DFT results

crystal  space group  case  functional  remark  result  measured
tetragonal PbZrO2Se  P4mm  -  PBE0@PBE  -  theoretical energy band gap 3.74 eV  -
tetragonal Mg4GeSiO8  I-4  -  MACE-MPA-0 (machine-learned potential)  -  atomic volume 12.2 Å3/atom  -
orthorhombic OsRuB4  Pmm2  -  rev-vdW-DF2  -  electronic density of states near the Fermi level (within about 0.2 eV) 0.215 states/eV per atom  -
rhombohedral CuInC2O6  R-3  -  MACE-MPA-0 (machine-learned potential)  without LO-TO splitting  top zone-centre optical mode 1331 1/cm  -
orthorhombic Cd4MgTe5  Imm2  -  MACE-MPA-0 (machine-learned potential)  -  modulus of rigidity (Hill average) 11.89 GPa; Young's modulus (Voigt–Reuss–Hill average) 31.82 GPa; VRH Poisson's ratio 0.339; polycrystalline P-wave velocity 3.099 km/s; aggregate shear-wave velocity VS 1.530 km/s; θD from the mean sound velocity 154.4 K  -
hexagonal La2AlAs3  P-6m2  -  GGA-PBE  -  formation energy per atom -0.87 eV atom⁻¹  -
WHfCN  P4/mmm  on the lattice of TiHfCN  GGA-PBEsol  -  bulk modulus K 328 GPa  -
rhombohedral CdZnSSe  R3m  -  GGA-PBE  -  atomic volume 24.8 Å3/atom  -
cubic Ag2O  -  under biaxial strain of +1.6% in the (001) plane, other dimensions fixed  GGA-PBEsol  -  E_strain 4.193 meV per atom; average of the two in-plane principal stresses (tension taken as positive) 2.596 GPa  -
Pb4S3Se  Cmmm  -  PET-OMat-S (machine-learned potential)  -  formation energy per atom -0.55 eV atom⁻¹  -
monoclinic CuCrHfSe4  P2/m  under uniaxial strain of +1% in the [001] direction  HSE  -  magnetic moment per atom 0.43 μB per atom  -
rhombohedral GaAl7P8  R3m  -1% (11-20) biaxial strain  GGA-PBEsol  -  me* 0.33 m₀  -
monoclinic Ta3NbCN3  Cm  3 GPa  GGA-PBEsol  -  atomic volume 12.9 Å3/atom  -
KLiO  F-43m  -  WC  -  atomic volume 16.1 Å3/atom  -
BiAs  F-43m  -  GGA-PBEsol  -  volumetric mass density 6.549 g cm⁻³; average nearest-neighbour interatomic distance 2.859 Å; unit-cell edge length a 6.603 Å; shortest Bi–X distance (X any atom) 2.859 Å  -
hexagonal AlBNP  P-6m2  constrained to the GaBNP lattice  optB86b-vdW  -  direction-averaged hole mass mh (harmonic mean) 0.246 m₀  -
MgScAlO4  R3m  -0.8% uniaxial strain along [11-20]  GGA-PBEsol  -  mean ε_trans 0.255 %  -
rock-salt ZrN  Fm-3m  +2.4% biaxial strain in the (001) plane  AM05  -  theoretical energy band gap 0.00 eV  unstrained ZrN (Fm-3m): band gap 0 eV (a metal, no gap)
orthorhombic ZrSi3O8  Cmmm  -  HSE03  -  theoretical smallest valence-to-conduction band gap at the same k-point 4.537 eV  -
cubic VAg3  Pm-3m  under uniaxial strain of -1% in the [111] direction  GGA-PBE  -  electronic density of states near the Fermi level (within about 0.2 eV) 0.688 states/eV per atom; mean Fermi speed 3.336 10⁵ m/s; spin polarization ratio near the Fermi energy 37.82 %; largest local spin magnetic moment μ_spin 2.755 Bohr magnetons; E_strain 0.614 meV per atom; uniaxial tensile stress (negative in compression) -1.187 GPa  -
monoclinic Zr3Ge2SiN8  Pm  -  PET-OMat-S (machine-learned potential)  -  formation energy per atom -0.86 eV atom⁻¹  -
TiTa5Al2C4  P3m1  -2.4% uniaxial strain along [11-20]  GGA-PBE  -  electronic density of states near the Fermi level (within about 0.4 eV) 0.276 states/eV per atom  -
cubic Mo6CoAg  Pm-3  -  GGA-PBEsol  -  unit-cell edge length a 4.912 Å; volumetric mass density 10.40 g cm⁻³; average nearest-neighbour interatomic distance 2.470 Å; shortest bond length from Co to its first coordination sphere 2.729 Å; longest Co bond length in the first coordination shell 2.729 Å  -
NiAs-type SnCu  P63/mmc  -4.5% uniaxial strain along [0001]  r2SCAN+SOC  doubtful  E_strain 18.93 meV per atom  -
rhombohedral CuIrNiAl  R3m  -  r²SCAN  -  electronic density of states near the Fermi level (within about 0.2 eV) 0.695 states/eV per atom  -
trigonal VI2  P-3m1  -  PBE+D3(BJ)  doubtful  me* 0.83 m₀  -
hexagonal ThV2H2  P6/mmm  constrained to the ThCu2H2 lattice  r2SCAN+rVV10  -  electronic density of states near the Fermi level (within about 0.2 eV) 0.903 states/eV per atom  -
tetragonal FeCo2Ni  P4/mmm  +3.6% (001) biaxial strain  LDA  -  electronic density of states near the Fermi level (within about 0.2 eV) 1.342 states/eV per atom; mean Fermi speed 2.511 10⁵ m/s; spin polarization ratio near the Fermi energy -38.88 %; largest local spin magnetic moment μ_spin 2.227 Bohr magnetons  -
Mo2RuCuAl8  Pmm2  -  r²SCAN  -  longest Ru bond length in the first coordination shell 2.781 Å  -
trigonal WTeMoO9  P-3m1  P-3m1 atomic arrangement with 100% mixed pairs  r²SCAN  doubtful: it includes the strain energy of another functional's geometry  energy relative to the ordered P3m1 structure -0.011 meV per atom  -
tetragonal VPO5  P4/n  -  GGA-PBE  doubtful: it includes the strain energy of another functional's geometry  formation energy per atom -2.15 eV atom⁻¹  VPO5 (phase not stated): formation enthalpy -1658.5 kJ/mol, or -2.4556 eV/atom (298 K)
Nb3WO8  Immm  at 10 GPa  GGA-PBEsol  -  electronic density of states near the Fermi level (within about 0.4 eV) 0.438 states/eV per atom  -